When monoclinic ThTe2Br2 (No. 12) is calculated with HSE06+D3, the calculated smallest direct gap is 0.85 eV, the calculated band gap with SOC is 0.55 eV, the crystal density is 6.49 g cm⁻³ and the energy relative to the most stable decomposition products is 39 meV per atom.

We ran HSE06 hybrid DFT on monoclinic H10B2N2 (No. 7) and found that its calculated smallest direct gap is 7.54 eV.

We ran HSE06 hybrid DFT on beta-ZrNBr and found that its calculated smallest direct gap is 3.05 eV.

We ran HSE06 hybrid DFT on Be2Ge2As3P (C2) and found that its calculated smallest direct gap is 1.68 eV and its calculated band gap with SOC is 1.22 eV.

When orthorhombic barium vanadium nitride Ba2VN3 (No. 64) is calculated with HSE06 hybrid DFT, the calculated smallest direct gap is 2.40 eV.

We ran HSE06 hybrid DFT on cubic lanthanum cerium oxide La2Ce2O7 (No. 227) and found that its calculated smallest direct gap is 4.14 eV, its calculated band gap with SOC is 4.09 eV, its crystal density is 6.43 g cm⁻³ and its energy relative to the most stable decomposition products is 10 meV per atom.

We ran HSE06 hybrid DFT on Sr3B2S6 (C2/c) and found that its calculated smallest direct gap is 3.35 eV and its calculated band gap with SOC is 3.30 eV.

We ran HSE06 hybrid DFT on orthorhombic calcium tin selenide Ca2SnSe4 (No. 62) and found that its calculated smallest direct gap is 2.67 eV and its calculated band gap with SOC is 2.54 eV.

We ran HSE06 hybrid DFT on monoclinic Ag2HgGeTeS3 (No. 8) and found that its calculated smallest direct gap is 0.85 eV and its calculated band gap with SOC is 0.77 eV.

We ran HSE06 hybrid DFT on monoclinic lithium thorium telluride Li2ThTe3 (No. 12) and found that its calculated smallest direct gap is 1.85 eV and its calculated band gap with SOC is 1.68 eV.

We ran r2SCANh on trigonal Hf8Sn(CN2)3N10 (No. 164) and found that its calculated smallest direct gap is 2.68 eV, its calculated band gap with SOC is 2.61 eV, its crystal density is 8.27 g cm⁻³ and its energy relative to the most stable decomposition products is 174 meV per atom.

When trigonal BaAlGeH (No. 156) is calculated with HSE06 hybrid DFT, the calculated smallest direct gap is 1.64 eV and the calculated band gap with SOC is 1.15 eV.

We ran HSE06 hybrid DFT on rhombohedral magnesium chloride MgCl4 (No. 166) and found that its calculated smallest direct gap is 3.49 eV.

We ran HSE06 hybrid DFT on Ge3P4 (P-43m) and found that its calculated smallest direct gap is 0.82 eV, its calculated band gap with SOC is 0.77 eV, its crystal density is 3.99 g cm⁻³ and its energy relative to the most stable decomposition products is 54 meV per atom.

When orthorhombic cesium mercury scandium telluride CsHgScTe3 (No. 63) is calculated with HSE06 hybrid DFT, the calculated smallest direct gap is 1.49 eV and the calculated band gap with SOC is 1.24 eV.

When K2RuONBr5 (Pnma) is calculated with HSE06 hybrid DFT, the calculated smallest direct gap is 3.11 eV.

We ran HSE06 hybrid DFT on zincblende MgSe and found that its calculated smallest direct gap is 3.62 eV and its calculated band gap with SOC is 3.49 eV. Measurements on MgSe (F-43m) find a band gap of 4.05 eV (zinc blende, 300 K).

When orthorhombic Li2SnTeO6 (No. 34) is calculated with HSE06+D3, the calculated smallest direct gap is 4.55 eV, the calculated band gap with SOC is 4.55 eV, the crystal density is 5.62 g cm⁻³ and the energy relative to the most stable decomposition products is -13 meV per atom. Measurements on Li2SnTeO6 (Pnn2) find a band gap of 4.0 eV.

When rhombohedral sodium bismuth telluride NaBiTe2 (No. 166) is calculated with HSE06 hybrid DFT, the calculated smallest direct gap is 1.86 eV and the calculated band gap with SOC is 0.76 eV.

We ran HSE06 hybrid DFT on pyroxene-type BiGaO3 and found that its calculated smallest direct gap is 3.17 eV and its calculated band gap with SOC is 2.91 eV.

We ran HSE06 hybrid DFT on monoclinic Cd3Te2S (No. 9) and found that its calculated smallest direct gap is 1.54 eV and its calculated band gap with SOC is 1.34 eV.

When rhombohedral scandium indium fluoride ScInF6 (No. 148) is calculated with HSE06 hybrid DFT, the calculated smallest direct gap is 8.37 eV.

We ran HSE06 hybrid DFT on triclinic magnesium gold titanium oxide Mg4AuTi5O16 (No. 1) and found that its calculated smallest direct gap is 2.03 eV.

When orthorhombic Na3SF (No. 62) is calculated with HSE06 hybrid DFT, the calculated smallest direct gap is 3.78 eV.